We ran MACE-MPA-0 (machine-learned potential) on trigonal MoFePAs [#156] and found that its bulk modulus is 186 GPa. We ran LAK on Ba4PdO6 [R-3c] (+2.4% biaxial strain in the (10-10) plane, other dimensions held) (remark: doubtful) and found that its electron effective mass is 2.43 m_e. We ran PET-OMAD-S (machine-learned potential) on La3Mo2N3O4 [Immm] and found that its lowest optical phonon at the zone centre (negative if imaginary) is -46.19 cm⁻¹. When cubic GaIn$_{2}$K [#216] is calculated with WC, the volume is 25.5 Å³/atom. We ran revPBE on hexagonal WAsI [#187] (at 1 GPa) and found that its density of states within about 0.2 eV of the Fermi level is 0.740 states/eV per atom. When CsBa2PI2 [P-6m2] is calculated with MACE-MPA-0 (machine-learned potential), the volume is 44.7 Å³/atom. When monoclinic Hf$_{2}$In$_{2}$O$_{7}$ [#12] is calculated with PET-OMat-S (machine-learned potential), the volume is 15.5 Å³/atom. We ran r2SCAN meta-GGA on cubic TlAu$_{2}$Y [#225] (at 1 GPa) and found that its lowest optical phonon at the zone centre (negative if imaginary) is 69.36 cm⁻¹. We ran DFT (PBEsol) on GaTi$_{2}$C MAX phase [#194] and found that its volume is 13.3 Å³/atom. We ran DFT (PBE) on cubic AlFeY$_{2}$O$_{6}$ [#225] (on the lattice of La2FeAlO6) and found that its largest spin moment on one atom is 4.006 μB. When orthorhombic SnCuAg$_{2}$ [#31] (at 8 GPa) is calculated with DFT (PBE), the density of states within about 0.2 eV of the Fermi level is 0.247 states/eV per atom. We ran rev-vdW-DF2 on monoclinic Ge$_{4}$S$_{2}$SeTe [#6] and found that its calculated smallest direct gap is 0.739 eV. We ran DFT (PBEsol) on tetragonal InLiO$_{2}$ [#141] (+3% biaxial strain in the (001) plane, other dimensions held) (remark: without LO-TO splitting) and found that its highest zone-center phonon is 487 cm-1. When orthorhombic SnLi$_{3}$C$_{2}$ [#44] (at 2 GPa) is calculated with DFT (PBE), the volume is 16.2 Å³/atom. We ran Tersoff (force field) on Si-III and found that its bulk modulus is 96 GPa. Measurements on Si (Ia-3) find a bulk modulus of 117 GPa (Si-III (bc8), pressure derivative fixed at 5, compression). When tetragonal AlNiCoMn [#99] is calculated with DFT (PBEsol), the density of states within about 0.2 eV of the Fermi level is 0.510 states/eV per atom, the spin polarisation near the Fermi level is 35.00 % and the largest spin moment on one atom is 3.027 μB. When zincblende BP (+2.4% biaxial strain in the (110) plane) is calculated with DFT (PBEsol), the static dielectric constant is 9.5. Experiment gives unstrained BP (F-43m) a static permittivity of 11. When 2H-GaP (+1.5% biaxial strain in the (11-20) plane) is calculated with vdW-DF2, the calculated band gap is 1.40 eV. When GaP (wurtzite, P63mc) is measured, the band gap is 2.13 eV (nanostructure, 4 K). When orthorhombic CuCaOS [#47] (at 10 GPa) is calculated with DFT (PBE), the calculated band gap is 0.00 eV. We ran GLLB-SC on trigonal Ga$_{3}$PAs$_{2}$ [#156] (at 2 GPa) and found that its calculated band gap is 1.19 eV. When rhombohedral NbTi$_{6}$N$_{7}$ [#166] (at 3 GPa) is calculated with DFT (PBE), the volume is 9.7 Å³/atom. When rhombohedral Sn$_{2}$Ge$_{5}$C [#160] is calculated with r2SCAN meta-GGA, the density is 5.642 g/cm³, the mean distance to the nearest neighbour is 2.352 Å, the lattice constant a is 3.979 Å, the lattice constant c is 39.45 Å and the mean distance from the C site to its 4 nearest neighbours is 2.288 Å. When trigonal ordered Cd$_{0.5}$Zn$_{0.5}$S [#156] (-0.75% uniaxial strain along [1-100]) is calculated with DFT (PBE), the volume is 23.0 Å³/atom. We ran DFT (PBE) on orthorhombic ordered HfSi$_{0.5}$Ge$_{0.5}$ [#51] and found that its density of states within about 0.2 eV of the Fermi level is 0.334 states/eV per atom. We ran r2SCAN+D3(BJ) on wurtzite AlN (+0.75% biaxial strain in the (0001) plane) and found that its energy relative to the unstrained cell is 1.721 meV/atom and its mean in-plane stress, positive in tension is 3.562 GPa. We ran MACE-MPA-0 (machine-learned potential) on orthorhombic BiNaTe$_{2}$ [#43] and found that its elastic Debye temperature is 142.4 K. We ran PET-MAD-S 1.6+D3(BJ) (machine-learned potential) on monoclinic ordered Sc$_{0.8}$Ga$_{0.2}$N [#12] and found that its formation energy is -1.88 eV/atom. We ran HSE06@PBE on villiaumite (NaF) and found that its calculated band gap is 8.51 eV. Experimentally, it has a band gap of 11.0 eV. We ran HSE06 hybrid DFT on ScGe2NbO6 [Amm2] (-1% biaxial strain in the (001) plane) and found that its calculated smallest direct gap is 4.094 eV. We ran DFT (PBE) on Hf3VFe2Si6 [Immm] and found that its calculated gap between filled and empty bands at the mesh's k-points, which can be wider than the band gap (0 if under 0.1 eV) is 0.00 eV. When antifluorite Rb2Se [Fm-3m] (at 4 GPa) is calculated with PBE+SOC, the calculated band gap is 2.08 eV. When Mg2ZnO3 [P-3m1] (+1.6% uniaxial strain along [0001]) is calculated with rigid-ion Morse (force field), the volume is 9.4 Å³/atom.